[r²SCAN+rVV10 shifted to the HSE06 gap] Rb3Na2AuSb2 in R-3m: refractive index in the long-wavelength limit = 2.72, electronic contribution to the dielectric constant = 7.39, refractive index at 589 nm = 3.75, birefringence Δn at long wavelengths = 0.647, 589 nm birefringence = 1.447, energy at which direct absorption first reaches 1 per micrometre = 2.00 eV
[r²SCAN shifted to the HSE06 gap] RbBiF6 in P42/mcm: refractive index in the long-wavelength limit = 1.46, electronic contribution to the dielectric constant = 2.13, refractive index at 589 nm = 1.47, birefringence Δn at long wavelengths = 0.005, 589 nm birefringence = 0.005, V-number = 47
[r²SCAN+rVV10 shifted to the HSE06 gap] C16H24CaN6O10S4 in P-1: refractive index in the long-wavelength limit = 1.82, electronic contribution to the dielectric constant = 3.32, refractive index at 589 nm = 1.91, birefringence Δn at long wavelengths = 0.499, 589 nm birefringence = 0.649, V-number = 11
[r²SCAN+rVV10 shifted to the HSE06 gap] Ca5Sb4 in Cmce: refractive index in the long-wavelength limit = 3.31, electronic contribution to the dielectric constant = 11.0, refractive index at 589 nm = 3.97, birefringence Δn at long wavelengths = 0.198, 589 nm birefringence = 0.110, energy at which direct absorption first reaches 1 per micrometre = 0.82 eV
[r²SCAN+rVV10 shifted to the HSE06 gap] CsGdBeS3 in Cmcm: refractive index in the long-wavelength limit = 2.14, electronic contribution to the dielectric constant = 4.57, refractive index at 589 nm = 2.22, birefringence Δn at long wavelengths = 0.098, 589 nm birefringence = 0.120, V-number = 18
[r²SCAN+U shifted to the HSE06 gap] Rb2KV2F7 in I4/mmm: refractive index in the long-wavelength limit = 1.50, electronic contribution to the dielectric constant = 2.25, refractive index at 589 nm = 1.51, birefringence Δn at long wavelengths = 0.002, 589 nm birefringence = 0.002, V-number = 70
[r²SCAN shifted to the HSE06 gap] KZn4Sb3O12 in R3: refractive index in the long-wavelength limit = 1.86, electronic contribution to the dielectric constant = 3.48, refractive index at 589 nm = 1.90, birefringence Δn at long wavelengths = 0.000, 589 nm birefringence = 0.001, V-number = 32
[r²SCAN shifted to the HSE06 gap] BaAg2SnF8 in P2/m: refractive index in the long-wavelength limit = 1.56, electronic contribution to the dielectric constant = 2.44, refractive index at 589 nm = 1.58, birefringence Δn at long wavelengths = 0.017, 589 nm birefringence = 0.017, V-number = 55
[r²SCAN+rVV10 shifted to the HSE06 gap] ordered GeSe0.25S0.75 in P-1: refractive index in the long-wavelength limit = 3.31, electronic contribution to the dielectric constant = 10.9, refractive index at 589 nm = 3.98, birefringence Δn at long wavelengths = 0.055, 589 nm birefringence = 0.159, energy at which direct absorption first reaches 1 per micrometre = 2.06 eV
[r²SCAN shifted to the HSE06 gap] HgGa2O4 in Fd-3m: refractive index in the long-wavelength limit = 2.11, electronic contribution to the dielectric constant = 4.46, refractive index at 589 nm = 2.30, energy at which direct absorption first reaches 1 per micrometre = 2.21 eV, computed energy difference ΔE (absorption onset minus band gap) = 0.03 eV, energy at which direct absorption first reaches 10 per micrometre = 3.22 eV
[r²SCAN shifted to the HSE06 gap] SrAc2HfO6 in R3: refractive index in the long-wavelength limit = 1.97, electronic contribution to the dielectric constant = 3.87, refractive index at 589 nm = 2.00, birefringence Δn at long wavelengths = 0.024, 589 nm birefringence = 0.025, V-number = 42
[r²SCAN+rVV10 shifted to the HSE06 gap] C30H38N4O6S2 in P-1: refractive index in the long-wavelength limit = 1.73, electronic contribution to the dielectric constant = 3.00, refractive index at 589 nm = 1.77, birefringence Δn at long wavelengths = 0.184, 589 nm birefringence = 0.211, V-number = 24
[r²SCAN+rVV10 shifted to the HSE06 gap] C10H13N3O6 in P1: refractive index in the long-wavelength limit = 1.69, electronic contribution to the dielectric constant = 2.85, refractive index at 589 nm = 1.72, birefringence Δn at long wavelengths = 0.278, 589 nm birefringence = 0.308, V-number = 31
[r²SCAN+rVV10 shifted to the HSE06 gap] C28H16Cu2F8N2O10 in P-1: refractive index in the long-wavelength limit = 1.69, electronic contribution to the dielectric constant = 2.86, refractive index at 589 nm = 1.72, birefringence Δn at long wavelengths = 0.289, 589 nm birefringence = 0.313, V-number = 36
[r²SCAN+U shifted to the HSE06 gap] Gd3UO4Cl4 in Pmm2: refractive index in the long-wavelength limit = 2.01, electronic contribution to the dielectric constant = 4.04, refractive index at 589 nm = 2.06, birefringence Δn at long wavelengths = 0.045, 589 nm birefringence = 0.053, energy at which direct absorption first reaches 1 per micrometre = 2.70 eV
[r²SCAN+rVV10 shifted to the HSE06 gap] MnAs2Te4 in C2/m: refractive index in the long-wavelength limit = 4.60, electronic contribution to the dielectric constant = 21.1, refractive index at 589 nm = 5.15, birefringence Δn at long wavelengths = 0.844, 589 nm birefringence = 1.210, energy at which direct absorption first reaches 1 per micrometre = 1.20 eV
[r²SCAN shifted to the HSE06 gap with spin–orbit coupling] Bi3SbS6 in P21/m: refractive index in the long-wavelength limit = 3.57, electronic contribution to the dielectric constant = 12.8, refractive index at 589 nm = 4.40, birefringence Δn at long wavelengths = 0.355, 589 nm birefringence = 0.597, energy at which direct absorption first reaches 1 per micrometre = 1.34 eV
[r²SCAN shifted to the HSE06 gap] Ce3CuSnS7 in P63: refractive index in the long-wavelength limit = 2.42, electronic contribution to the dielectric constant = 5.85, refractive index at 589 nm = 2.53, birefringence Δn at long wavelengths = 0.057, 589 nm birefringence = 0.063, V-number = 15
[r²SCAN shifted to the HSE06 gap] K3CrO3F3 in R3: refractive index in the long-wavelength limit = 1.74, electronic contribution to the dielectric constant = 3.03, refractive index at 589 nm = 1.80, birefringence Δn at long wavelengths = 0.220, 589 nm birefringence = 0.270, V-number = 15
[r²SCAN+rVV10 shifted to the HSE06 gap] C15H9BrMnN3O3 in P-1: refractive index in the long-wavelength limit = 1.94, electronic contribution to the dielectric constant = 3.75, refractive index at 589 nm = 2.04, birefringence Δn at long wavelengths = 0.417, 589 nm birefringence = 0.533, V-number = 10
[r²SCAN+rVV10 shifted to the HSE06 gap] C14H12O2 in P-1: refractive index in the long-wavelength limit = 1.76, electronic contribution to the dielectric constant = 3.09, refractive index at 589 nm = 1.80, birefringence Δn at long wavelengths = 0.347, 589 nm birefringence = 0.393, V-number = 22
[r²SCAN+rVV10 shifted to the HSE06 gap] C12H11BrO4 in P-1: refractive index in the long-wavelength limit = 1.89, electronic contribution to the dielectric constant = 3.57, refractive index at 589 nm = 2.04, birefringence Δn at long wavelengths = 0.614, 589 nm birefringence = 0.903, energy at which direct absorption first reaches 1 per micrometre = 2.77 eV
[r²SCAN+rVV10 shifted to the HSE06 gap] Li2CaSnBr6 in R3: refractive index in the long-wavelength limit = 2.00, electronic contribution to the dielectric constant = 3.99, refractive index at 589 nm = 2.08, birefringence Δn at long wavelengths = 0.028, 589 nm birefringence = 0.031, V-number = 17
[r²SCAN+rVV10 shifted to the HSE06 gap] K5AgBi2 in R-3m: refractive index in the long-wavelength limit = 2.77, electronic contribution to the dielectric constant = 7.67, refractive index at 589 nm = 3.60, birefringence Δn at long wavelengths = 0.602, 589 nm birefringence = 2.038, energy at which direct absorption first reaches 1 per micrometre = 1.24 eV
[r²SCAN+U shifted to the HSE06 gap] ZnWF6 in R-3: refractive index in the long-wavelength limit = 1.60, electronic contribution to the dielectric constant = 2.55, refractive index at 589 nm = 1.62, birefringence Δn at long wavelengths = 0.011, 589 nm birefringence = 0.019, energy at which direct absorption first reaches 1 per micrometre = 4.82 eV
[r²SCAN shifted to the HSE06 gap] lithium hexafluoroantimonate(V) in R-3: refractive index in the long-wavelength limit = 1.43, electronic contribution to the dielectric constant = 2.04, refractive index at 589 nm = 1.43, birefringence Δn at long wavelengths = 0.001, 589 nm birefringence = 0.001, V-number = 90
[r²SCAN+rVV10 shifted to the HSE06 gap] CsKS in Pnma: refractive index in the long-wavelength limit = 1.90, electronic contribution to the dielectric constant = 3.61, refractive index at 589 nm = 1.97, birefringence Δn at long wavelengths = 0.016, 589 nm birefringence = 0.021, V-number = 16
[r²SCAN shifted to the HSE06 gap with spin–orbit coupling] Ba3PbBr8 in I4/mmm: refractive index in the long-wavelength limit = 1.92, electronic contribution to the dielectric constant = 3.70, refractive index at 589 nm = 1.99, birefringence Δn at long wavelengths = 0.000, 589 nm birefringence = 0.001, V-number = 19
[r²SCAN shifted to the HSE06 gap] Ra2GdNpO6 in Fm-3m: refractive index in the long-wavelength limit = 2.00, electronic contribution to the dielectric constant = 3.98, refractive index at 589 nm = 2.03, V-number = 36, energy at which direct absorption first reaches 1 per micrometre = 3.52 eV, computed energy difference ΔE (absorption onset minus band gap) = 0.45 eV
[r²SCAN+rVV10 shifted to the HSE06 gap] antimony arsenide in P213: refractive index in the long-wavelength limit = 4.65, electronic contribution to the dielectric constant = 21.6, refractive index at 589 nm = 5.33, energy at which direct absorption first reaches 1 per micrometre = 1.44 eV, computed energy difference ΔE (absorption onset minus band gap) = 0.60 eV, energy at which direct absorption first reaches 10 per micrometre = 1.51 eV [experimental value: SbAs (alloy, R3m): electronic permittivity 41.6 (Drude fit to room-temperature infrared reflectivity)]
[r²SCAN+U shifted to the HSE06 gap] YMnTeO6 in C2/c: refractive index in the long-wavelength limit = 1.93, electronic contribution to the dielectric constant = 3.73, refractive index at 589 nm = 1.97, birefringence Δn at long wavelengths = 0.155, 589 nm birefringence = 0.174, V-number = 31
[r²SCAN shifted to the HSE06 gap] Cs2SbF5 in Cmcm: refractive index in the long-wavelength limit = 1.59, electronic contribution to the dielectric constant = 2.52, refractive index at 589 nm = 1.61, birefringence Δn at long wavelengths = 0.050, 589 nm birefringence = 0.054, V-number = 46